Formula, Symmetry, System, observed, Theory, Remark, Result
Ag2BaS2, "P-3m1, trigonal", "(11-20)-oriented surface, 4.3 Å slab", -, PBE0@PBE, -, ionization potential 5.00 eV
Si6Sn5Ge, "Cm, monoclinic", -, -, PBEsol, -, mean distance from Ge to its 4 nearest neighbours 2.545 Å; mean distance from Sn to its 4 nearest neighbours 2.635 Å
trigonal tellurium, -, -, volume = 34.00 Å³/atom (diffraction), MACE-MPA-0 (machine-learned potential), doubtful: it relaxed to a cell whose proportions differ from the given one's by over 8%, volume 32.6 Å³ per atom
zabuyelite (dilithium carbonate), -, "(001)-oriented surface, 11.2 Å slab", "bulk Li2CO3 (C2/c): optical gap = 7.5 eV (roughly, between 7.1 and 7.6 eV by the onset's assumed shape, at 295 K, by reflection electron energy loss spectroscopy)", PBE0@PBE, -, computed smallest direct gap 7.723 eV
L12 AuAg3, -, "(111)-oriented surface, 4.8 Å slab", -, PET-OMAD-S (machine-learned potential), -, surface energy 0.98 J/m²
Cu3InO2, "R-3m, rhombohedral", "(0001)-oriented surface, 9.8 Å slab", -, PBE, -, ionization potential 4.52 eV
Pb3As2O8, "C2, monoclinic", -, "Pb3As2O8 (phase not stated): formation enthalpy = -1780.2 kJ/mol (single crystal, 298.15 K)", PBEsol, -, formation energy -1.36 eV per atom
cuprostibite (dicopper antimonide), -, "neutral vacant copper site (9-fold site), simulation box of 24 atoms", -, PBE+D3(BJ), -, density of states within about 0.4 eV of the Fermi level 0.328 states/eV per atom
Al6O, "R-3m, rhombohedral", "nitrogen substituting for oxygen, site fraction 1/4", -, SCAN, doubtful: it includes the strain energy of another functional's geometry, substitution energy 3.52 eV
HfZr2MoB8, Pmmm, "neutral B vacancy (site 1 of 2), 24-atom cell, from the pure elements", -, PBEsol, -, formation energy 1.91 eV
Li3FeN2 (lithium nitridoferrate(III)), "C2/c, monoclinic", "silver substituting for lithium (next to 2 Fe, 4 Li and 4 N), site fraction 1/12", -, PBEsol, doubtful: it includes the strain energy of another functional's geometry, substitution energy 3.24 eV
In3GaSbP3, R3m, -, -, PBEsol, -, longitudinal speed of sound in a polycrystal 4.503 km/s; transverse speed of sound in a polycrystal 2.456 km/s; elastic Debye temperature 275.1 K
Pd2KO3, "R-3m, rhombohedral", "nitrogen substituting for oxygen, site fraction 1/12", -, PBEsol, doubtful, net spin moment of the cell 0.396 μB; largest spin moment on one atom 0.085 μB
Cr3VO4Cl4, -, freestanding sheet, -, PBE, -, mean distance to the nearest neighbour 2.100 Å; height between the outermost atoms 5.139 Å; lattice constant a 6.483 Å; lattice constant b 7.708 Å; mean distance from Cr to its 4 nearest neighbours 2.014 Å; mean distance from V to its 4 nearest neighbours 2.042 Å
BiLiSeTe, "Pmn21, orthorhombic", "(100)-oriented surface, 4.5 Å slab", -, LDA, -, electron affinity 3.90 eV
ordered Mg0.5Zn0.5O, "P3m1, trigonal", "(11-20)-oriented surface, 9.8 Å slab", -, revPBE, -, electron affinity 3.46 eV
ordered K0.5Rb0.5AlGeO4, "P3, trigonal", "hydrogen substituting for oxygen (site 3 of 4), 4.17% H doping", -, PBE, -, lattice constant a 5.378 Å; lattice constant c 9.211 Å; mean distance from the doped site to its 2 nearest neighbours 1.866 Å; change in volume per atom 1.559 %
ordered NiGe0.5Si0.5, "Pmn21, orthorhombic", "(010)-oriented surface, 16.0 Å slab", -, LDA, -, density of states within about 0.2 eV of the Fermi level 0.460 states/eV per atom
GdPd2P2, I4/mmm, "Li substituting for Pd, 1 in 10", -, PBE, -, density of states within about 0.4 eV of the Fermi level 0.522 states/eV per atom; spin polarisation near the Fermi level -43.69 %; net spin moment of the cell 34.53 μB; largest spin moment on one atom 6.891 μB
Al6NbTi, "C2/m, monoclinic", -, -, PET-OMAD-S (machine-learned potential), -, lowest optical phonon at the zone centre (negative if imaginary) 162.4 cm⁻¹
TaNb3V2C6, C2/m, -, -, r2SCAN, -, density of states within about 0.4 eV of the Fermi level 0.418 states/eV per atom
ordered InSe0.5S0.5, "P-3m1, trigonal", "freestanding sheet, 3-layer stack", -, PBE+D3(BJ), -, cleavage energy 0.31 J/m²
PtSnS4, "P2/m, monoclinic", "freestanding sheet, layer number N = 1", -, WC, -, electron affinity 4.79 eV
FeB-type titanium monosilicide, -, "germanium substituting for silicon, site fraction 1/16", -, PBEsol, -, lattice constant a 6.468 Å; lattice constant b 3.625 Å; lattice constant c 4.971 Å; mean distance from the doped site to its 9 nearest neighbours 2.589 Å; change in volume per atom 0.464 %